First-principles data

Compound	Space group	System	Method	Remark	Formation energy [eV per atom]	observed
RuAl2B6	R-3m	-	DFT-LDA	doubtful: it includes the strain energy of another functional's geometry	-0.03	-
Ba3B2V3O12	P-62m	-	PBE+U	-	-2.89	-
Zr₈Mo₄CN₃	P3̄m1	-	r2SCAN+D3(BJ)-ATM+SOC	doubtful: it includes the strain energy of another functional's geometry	-0.63	-
PdNiSi₂	P4mm	-	GGA-PBEsol	-	-0.53	-
MnCdO₂	P4/mmm	-	SCAN	not the ground state; doubtful: it includes the strain energy of another functional's geometry	-1.50	-
LiBiHf2O6	R3	-	MACE-MPA-0 (machine-learned potential)	-	-2.85	-
Nb₄RuAlC₂	P3̄m1	-	PET-OMAD-S (machine-learned potential)	-	-0.48	-
Mg₃B₅C	Amm2	-	GGA-PBE	-	-0.11	-
KAsGeO	R3m	-	r²SCAN	-	-0.46	-
AgSiF₆	P1̄	-	SevenNet-l3i5 (machine-learned potential)	-	-2.40	-
LuYOsAu	F4̄3m	-	PET-MAD-S 1.6 (machine-learned potential)	-	-0.57	-
Ga₂PN	Ima2	Ima2 configuration	MACE-MPA-0 (machine-learned potential)	-	-0.22	-
Na₂TiWO₆	P4/mmm	-	DFT-LDA	doubtful: it includes the strain energy of another functional's geometry	-2.67	-
NbSiC₂	P3m1	-	MACE-MPA-0 (machine-learned potential)	-	-0.05	-
PbHgTe₂	P3m1	-	DFT-LDA	-	-0.09	-
FePt	R-3m	-	revTPSS	doubtful: it includes the strain energy of another functional's geometry	-0.09	FePt (P4/mmm): formation enthalpy = -45.9 kJ/mol, or -0.238 eV per atom (give or take 0.02)